Computed values

DFT (PBE) predicts that spinel cobalt(II,III) sulfide (uniaxial strain ∥ [001]: +0.8%) has a cell volume per atom of 14 Å³ per atom. In the lab, unstrained Co3S4 (Fd-3m) shows a volume of 14.84 Å³/atom (diffraction).

DFT (PBEsol) predicts that SnGe2SiO8 (C2/m) (+1% biaxial strain in the (001) plane) has a cell volume per atom of 10 Å³ per atom.

PBE+D3 predicts that tetragonal lithium aluminium chloride (P-42c) has a theoretical band gap of 5.6 eV.

MACE-MPA-0 (machine-learned potential) predicts that Be2Ge (Fm-3m) (remark: without LO-TO splitting) has a highest Γ-point phonon frequency of 405 cm^-1.

MACE-MPA-0 (machine-learned potential) gives tetragonal AlGaLa2O6 (P4/mcc) a formation enthalpy of -3.1 eV per atom.

MEAM (force field) predicts that MnFeNi2 (Pmmm) (+2.4% biaxial strain in the (001) plane) (remark: not the ground state) has a cell volume per atom of 12 Å³ per atom.

DFT (PBE) predicts that orthorhombic NbZrHf2O8 (Pmm2) (-1.5% biaxial strain parallel to (001)) has a cell parameter a of 3.538 Å, a unit-cell edge length b of 3.538 Å, a c of 10.48 Å, a ρ of 8.468 g cm⁻³, a mean NN distance of 2.046 Å and a minimum first-shell distance around Nb of 2.027 Å.

vdW-DF-cx predicts that rhombohedral WTaB2 (R-3m) (remark: doubtful: it includes the strain energy of another functional's geometry) has a formation enthalpy of -0.5 eV per atom.

DFT (PBE) predicts that orthorhombic zinc silicon diphosphide (Pmm2) has a ρ of 3.338 g cm⁻³ and a mean NN distance of 2.312 Å. Experiment gives ZnSiP2 (I-42d) a density of 3.39 g/cm³ (X-ray).

TPSS gives AlGa3O6 (Cm) a theoretical direct band gap of 2.849 eV. In experiments on Al0.5Ga1.5O3 (alloy, monoclinic beta, C2/m), the band gap is 5.15 eV (film, XPS energy loss onset).

PET-OMat-S (machine-learned potential) gives tetragonal PtW2Si5 (P4/mmm) a lowest optical phonon frequency at Γ (imaginary shown as negative) of -109.8 cm^-1.

PW91 gives wurtzite SnC (P63mc) a hole effective mass (harmonic mean over directions) of 0.208 m₀.